According to r²SCAN, Cr1 Mo1 O6 (Amm2, #38) (+0.75% (001) biaxial strain) has a theoretical smallest direct gap of 2.139 eV.
According to GGA-PBE, Ge3 O8 Si1 (P2, #3) has a theoretical smallest direct gap of 2.082 eV.
According to PBE0@PBE, Ge3 O6 S1 (Cmcm, #63) (at 4 GPa) has a theoretical smallest direct gap of 4.675 eV.
At the BLYP level, α-caesium antimony chloride (P321, #150) (-2.25% (112̄0) biaxial strain) shows a theoretical smallest direct gap of 2.494 eV. As measured, unstrained Cs3Sb2Cl9 (orthorhombic beta phase, Pnma) has an optical gap of 2.86 eV (UV-vis absorption).
According to HSE03, a sheet of lead monoselenide has a theoretical smallest direct gap of 1.539 eV.
At the GGA-PBEsol level, yttrium trichloride (P6₃/m, #176) (uniaxial strain ∥ [0001]: -1.6%) shows a theoretical smallest direct gap of 3.882 eV.
At the PBE0@PBE level, Mg3N2O8 (P21/c) (+2% uniaxial strain along [001]) shows a theoretical smallest direct gap of 7.867 eV.
At the PBE0@PBE level, Ge4 In2 O11 (P1̄, #2) shows a theoretical smallest direct gap of 3.628 eV.
At the rSCAN level, TiWO5 (I4mm) shows a theoretical smallest direct gap of 1.058 eV.
At the GLLB-SC level, Ba2 O5 Sb2 (P2₁/c, #14) (-1% (001) biaxial strain) shows a theoretical smallest direct gap of 3.213 eV.
At the PW91 level, tetragonal PbTiO3 (P4mm) (-0.8% uniaxial strain along [001]) shows a theoretical smallest direct gap of 2.937 eV.
At the r²SCAN+D3(BJ) level, Ga2AlN3 (R3) shows a theoretical smallest direct gap of 2.870 eV. Experiment gives Ga2AlN3 (alloy, P63mc) a band gap of 4.09 eV (film, photoluminescence peak).
At the GGA-PBE level, Al1 Ga1 In4 P6 (Cm, #8) (uniaxial strain ∥ [100]: +3%) shows a theoretical smallest direct gap of 0.647 eV.
According to GGA-PBEsol, orthorhombic barium diiodide has a theoretical smallest direct gap of 3.443 eV.
According to HSE06@PBE, Al3 As2 Sb1 (Imm2, #44) has a theoretical smallest direct gap of 1.664 eV.
According to PBE0@PBE, Ba1 O6 Sr1 Zr2 (P4/mmm, #123) (+1.5% (001) biaxial strain) has a theoretical smallest direct gap of 5.996 eV.
According to MS2, CdSn3S4 (R-3m) (-1.5% uniaxial strain along [0001]) (remark: doubtful: the gap is so narrow that the bands may be crossed or inverted) has a theoretical smallest direct gap of 0.084 eV.
According to HSE06@PBE, θ-Al2O3 (C2/m) (+4.5% shear strain between [010] and [100]) has a theoretical smallest direct gap of 6.931 eV. As measured, unstrained Al2O3 (α, R-3c) has a band gap of 8.8 eV (300 K).
At the HSE06@PBE level, cinnabar-type mercury(II) telluride (+2% equibiaxial strain in (0001), other strain components zero) shows a theoretical smallest direct gap of 1.431 eV. Measurements on unstrained HgTe (F-43m) find a band gap of 0.0 eV (300 K).
According to HSE, BaPbTi2O6 (Pmm2) has a theoretical smallest direct gap of 3.465 eV.
According to GW (G0W0@PBE), zinc monoxide (F4̄3m, #216) (-1% (111) biaxial strain) has a theoretical smallest direct gap of 1.689 eV. Experimentally, unstrained ZnO (zinc blende, F-43m) has a band gap of 3.27 eV.
At the HSE06@PBE level, RbAsF6 (R-3) (-2.4% uniaxial strain along [0001]) shows a theoretical smallest direct gap of 7.669 eV.
At the HSE06@PBE level, Ca2 Cs1 I6 Rb1 (P4/mmm, #123) (in the CsRbPb₂I₆ lattice) shows a theoretical smallest direct gap of 4.731 eV.
According to PBE+D3(BJ), LiH (Fm-3m) (-3% uniaxial strain along [110]) has a theoretical smallest direct gap of 2.808 eV.
According to SCAN, zinc-blende cadmium(II) telluride (+2.4% equibiaxial strain in (001), other strain components zero) has a theoretical smallest direct gap of 0.825 eV. Experimentally, unstrained CdTe (F-43m) has a band gap of 1.44 eV (298 K).
At the GGA-PBEsol level, a sheet of stannic sulfide (biaxial strain ε∥ = +0.75%) shows a theoretical smallest direct gap of 1.731 eV.
According to GGA-PBE, cubic dirubidium selenide has a theoretical smallest direct gap of 2.118 eV.
According to GW (G0W0@PBE), Ge1 Si7 (P4̄3m, #215) has a theoretical smallest direct gap of 0.904 eV.
According to revPBE, Hf1 Mg4 O8 Si1 (C2/m, #12) (at 8 GPa) has a theoretical smallest direct gap of 3.653 eV.
According to GGA-PBEsol, MgTe (P63mc) (+3% uniaxial strain along [11-20], other dimensions held) has a theoretical smallest direct gap of 2.174 eV. Experiment gives unstrained MgTe (F-43m) a band gap of 3.6 eV.
At the HSE06@PBE level, Al2 Ga3 In1 N6 (P4̄m2, #115) (+3% equibiaxial strain in (001), other strain components zero) shows a theoretical smallest direct gap of 2.172 eV.
According to HSE06@PBE, Na2 O6 Sn1 W1 (R3̄, #148) (+0.75% (0001) biaxial strain) has a theoretical smallest direct gap of 4.818 eV.